Crystal  Symmetry  Theory  Calculated E_gap [eV]  experimental value
rhombohedral Tl₃AsS₃  R3m, no. 160  G0W0 with spin-orbit coupling  1.76  -
trigonal lutetium oxysulfide (Lu₂O₂S)  P-3m1, no. 164  GW (G0W0@r²SCAN)  4.74  optical gap 4.48 eV (at an unstated temperature, by diffuse reflectance, on a powder)